compound; space group; system; measured; method; remark; result
(1 1 1) Pb3Th surface; #221; -; -; DFT-r2SCAN; on (111), with the saddle 0.18 eV below the gas; r2SCAN E_act for surface dissociation of H2O (gas-phase initial state) 0.00 eV
(0 1 2) Sn4PdNi3 surface; #11; ISPIN = 1; -; DFT-r2SCAN; -; WF 4.40 eV
Y13Cd2; P-1; -; -; r²SCAN+rVV10; -; "elongation of the Wulff polyhedron 1.03; Wulff shape flatness 1.01; relative area of the most exposed facet family in the Wulff construction 12 %; weighted surface energy of the Wulff shape 1.12 J/m2; formation energy of a 5 nm nanoparticle 0.221 eV atom⁻¹; sphericity Ψ of the equilibrium particle shape 0.95"
CuIrLu; #74; -; -; DFT-r2SCAN; -; "density 14.60 g cm⁻³; signed distance to the hull of all other phases (positive above) 17 meV atom⁻¹; crystal binding energy relative to isolated atoms 5.77 eV atom⁻¹; Fermi-level density of states 0.49 per eV per atom"
InBa; #63; -; -; r²SCAN+rVV10; -; ΔHf -0.59 eV atom⁻¹
(0 0 1) W3Ta2 surface; #139; -; -; DFT-r2SCAN; -; WF 4.07 eV
CaBN; Cmcm; -; -; DFT-r2SCAN; -; "G-modulus 67 GPa; Young's modulus (Y) 167 GPa"
ordered K0.5Na0.5MgSi2O5F; #5; -; -; DFT-r2SCAN; -; "G-modulus 29 GPa; Young's modulus (Y) 77 GPa"
(1 0 1) L10 ZnPt surface; #123; -; -; RPA, on RPBE's structures; -; RPA adsorption energy of H -0.42 eV
Ag8Hg4Sn3TcSe16; Cm; -; -; r²SCAN+rVV10; -; ΔHf -0.22 eV atom⁻¹
In3Rh4Ti; #139; -; -; DFT-r2SCAN; -; "G-modulus 72 GPa; Young's modulus (Y) 191 GPa"
Ti3Co5; Cmmm; -; -; DFT-r2SCAN; -; V/N 12.6 Å³/atom
V4TlO8; #8; -; -; DFT-HSE06; -; ΔHf -2.43 eV atom⁻¹
pyrochlore Lu2Ti2O7; Fd-3m; -; -; DFT-r2SCAN; -; net magnetization 0.00 μB/atom
TiB; Pnma; (210) surface; -; DFT-r2SCAN; -; WF 4.21 eV
Sc2TiO5; Cmcm; -; -; r²SCAN+rVV10; -; net magnetization 0.00 μB/atom
(2 0 1) Nb4O5 surface; #137; -; -; DFT-r2SCAN; -; r2SCAN E_ads(H2, molecular) -0.35 eV
AlGePo; P-3m1; -; -; DFT-HSE06; -; "calculated min. direct gap 0.88 eV; calculated band-gap energy (incl. SOC) 0.57 eV"
LaBi3O4Br4; Amm2; (001) surface; -; the study of adsorption in HSE06+D4 (starting from r²SCAN+rVV10's structures); on one of two sides that nearly tie; CO adsorption energy (HSE06+D4) -0.30 eV
BeCd3Se4; #215; -; -; G0W0 with spin-orbit coupling; -; calculated bandgap energy 2.26 eV
(2 0 -1) lanthanum calcium oxyborate surface; #8; -; -; DFT-r2SCAN; -; specific surface energy 0.71 J/m2
V9O17; #2; -; volume 9.96 Å³/atom (diffraction); r²SCAN+U; -; V/N 10.0 Å³/atom
Dy2MgTiO6; P21/c; -; -; DFT-HSE06; 4f levels left out; calculated min. direct gap 5.14 eV
(0 0 1) Hf5N4 surface; #87; -; -; BEEF-vdW, on RPBE's structures; -; ΔE_ads of H* (DFT, BEEF-vdW) -0.44 eV